First-principles data

[an estimate of Ce³⁺'s light (r2SCAN+U ΔSCF and a learned potential's force constants, scaled to measurement)] Li6BaCa3P2N8 (space group P-3m1) (remark: in a strongly distorted host): predicted energy of the 5d–4f luminescence of Ce³⁺ = 0.87 eV
[r2SCAN+U] Cu2Ni4(TeO6)(TeO3)2 (space group P2_12_12, #18): modulus of elasticity in shear = 42 GPa, tensile modulus = 109 GPa
[r²SCAN] CaTi2O5 (space group Cmcm, #63): net magnetization = 0.00 Bohr magnetons per atom
[r²SCAN] LaCuO3(201) (space group Im-3, #204): surface formation energy = 1.66 J/m^2
[r²SCAN] gallium(III) oxide (space group P6_3/mmc, #194): volume = 10.2 Å³/atom [experiment: Ga2O3 (C2/m): volume = 10.44 Å³/atom (273 K, diffraction)]
[r²SCAN] CaRu2Ge2 (space group I4/mmm, #139): volume = 18.1 Å³/atom
[r²SCAN] Zn2Sc3In5Sn2O18(-111) (space group P-1, #2): surface formation energy = 1.29 J/m^2
[r²SCAN] CaSi(BO3)2(10-14) (space group R-3, #148): E_vac − E_VBM = 6.97 eV
[HSE06] RbVN2 (space group C2/c): calculated energy band gap = 2.01 eV
[r²SCAN] Zr4As5 (space group P-3m1): Wulff-averaged surface energy = 0.59 J/m^2, proportion of the equilibrium particle surface occupied by the dominant facet type = 63 %, Wulff shape flatness = 3.09, elongation of the crystal's equilibrium form = 1, equilibrium morphology sphericity = 0.71, formation energy of a 5 nm nanoparticle = -0.969 eV atom⁻¹
[HSE06] K4BaSrO4 (space group P-3m1, #164): calculated energy band gap = 3.28 eV
[r²SCAN] Rb8Pd3PtGe4O16(110) (space group P-4, #81) (remark: may be polar): surface formation energy = 0.42 J/m^2
[r2SCAN+rVV10] Sm(HSeO3)(SeO3)·2H2O (space group P2_12_12_1, #19): volume = 11.8 Å³/atom [experiment: volume = 12.03 Å³/atom (293 K, diffraction)]
[LDA] Pt5Si4 (space group P2_1/m, #11): ΔEf = -0.72 eV atom⁻¹
[r²SCAN] W3Pt3C2 (space group P-6m2), no spin: ΔEf = -0.16 eV atom⁻¹
[RPBE] LuRuAl(101) (space group Pnma, #62): adsorption energy of intact N2 (RPBE) = -0.75 eV
[PBEsol] NbSbO5 (space group Cc, #9), neutral vacant O site: M_tot(with vacancy) − M_tot(pristine) = 0.00 Bohr magnetons
[r²SCAN] Nb3S4 (space group P6_3/m, #176): net magnetization = 0.00 Bohr magnetons per atom
[r2SCAN+rVV10] ordered NbHg0.5Zn2.5 (space group P4/mmm, #123): volume = 15.6 Å³/atom
[r²SCAN] L21 Ru2VSi: bulk modulus K = 273 GPa
[r2SCAN+rVV10] LaCu3Se3(101) (space group Pnma, #62): surface formation energy = 0.72 J/m^2
[r2SCAN+rVV10] Ba2La3Pd9P7(21-31) (space group P-6, #174): surface formation energy = 1.06 J/m^2
[HSE06] Nd4O5Te (space group P-3m1): volume = 18.1 Å³/atom
[r²SCAN] Ba2Sr6Hf2Sn2O14SeS (space group C2): net magnetization = 0.00 Bohr magnetons per atom